Calculated properties

At the r²SCAN level, Rb6Si2O7 (P21/c, No. 14) shows a volume of 19.1 Å³ per atom. When it is measured, the volume is 18.53 Å³/atom (diffraction). At the HSE06 level, Ba4Hf3O10 (I4/mmm) shows a formation energy of -3.37 eV per atom.